DFT results

CdPbAs₂ (P-4m2), P = 2 GPa by PBE → unit-cell edge length a 4.407 angstrom, c-axis lattice parameter 6.149 angstrom, volumetric mass density 6.527 g/cm3, ⟨dNN⟩ 2.661 angstrom, shortest As–neighbor distance in the first coordination shell 2.634 angstrom, d_max from As to its first coordination shell 2.742 angstrom
Nb2MoWS8, sheet, +0.5% biaxial strain in its plane by PET-OMat-S (machine-learned potential) → E_strained − E_unstrained 0.704 meV per atom, average in-plane stress (tensile positive) 0.722 N/m
AlN, biaxially strained by -0.75% in the (0001) plane by LAK → E_strained − E_unstrained 1.938 meV per atom, ⟨σ∥⟩ (tension positive) -3.874 GPa
ordered GeS₀.₅Se₀.₅, isolated sheet by r²SCAN → E_vac − E_CBM 3.19 eV
Au₃Ag₅ (Pm), -1% [100] uniaxial strain by PBEsol → unit-cell edge length a 6.787 angstrom, b lattice parameter 2.865 angstrom, c-axis lattice parameter 6.897 angstrom, volumetric mass density 14.01 g/cm3, ⟨dNN⟩ 2.848 angstrom, shortest Au–neighbor distance in the first coordination shell 2.836 angstrom
HfSnS₃Se (P3m1) by HSE06 → theoretical band gap 1.30 eV
WP₂ (Cmc2₁) by PBE → volume 14.9 Å3/atom; vs expt.: volume 14.64 Å³/atom (diffraction)
WReSSe3 (P3m1), at 2 GPa by PBEsol → mean density of states in a window of roughly ±0.2 eV centred on EF 0.521 states/eV per atom, maximum local spin moment 0.000 Bohr magnetons
GePb₃C₃Sn (Pm) by PBE → volume 22.5 Å3/atom
LiAsO3 (R-3c), +1.5% biaxial strain in the (0001) plane, other dimensions held by RPBE → electron effective mass 0.45 mₑ
AlBN₂ (Pmm2), P = 3 GPa by r2SCAN+rVV10 → volume 10.1 Å3/atom
Li2TaNbO6 (Fm-3m) by PBEsol (remark: doubtful) → harmonic average of the effective mass of holes over crystal directions 1.628 mₑ
LuVO4 (P21), on the lattice of LuNbO4 by PW91 → electron effective mass 2.30 mₑ
Sr₂InSbS₆ (Pmm2) by PET-OMat-S (machine-learned potential) → volume 27.2 Å3/atom
Zr₃Mn₈Si (P3m1), -2.4% [0001] uniaxial strain by PBEsol → volume 13.0 Å3/atom
Ca₅OTe₄ (I4/mmm) by PBEsol → harmonic average of the effective mass of holes over crystal directions 0.323 mₑ
Zr₂TiSiO₈ (Cmm2) by RPBE (remark: doubtful: it includes the strain energy of another functional's geometry) → ΔHf -2.84 eV/atom
AlAsO₄ (I-4), biaxially strained by -1.6% in the (001) plane by HSE06@PBE → theoretical smallest valence-to-conduction band gap at the same k-point 6.413 eV
SnHfSi₂O₈ (Imm2), biaxially strained by -0.8% in the (001) plane by PBEsol → electron effective mass 0.34 mₑ
RuCo₅ (Amm2) by PBE → mean density of states in a window of roughly ±0.2 eV centred on EF 1.118 states/eV per atom, spin polarization near EF -14.92 %, maximum local spin moment 1.673 Bohr magnetons
zinc-blende TiC (F-43m) by RPBE → K0 162 GPa; vs expt.: TiC (Fm-3m): bulk modulus 240 GPa
Ir₃CdN (Pm-3m) by PET-OMat-S (machine-learned potential) → volume 14.3 Å3/atom
CsCl-type AlRh by SCAN → volume 13.0 Å3/atom
MnGa (P4/mmm), in the unit cell of TiGa by LDA → mean density of states in a window of roughly ±0.2 eV centred on EF 0.586 states/eV per atom, Fermi velocity averaged over the Fermi surface 4.442 10⁵ m/s, spin polarization near EF -31.73 %, maximum local spin moment 2.599 Bohr magnetons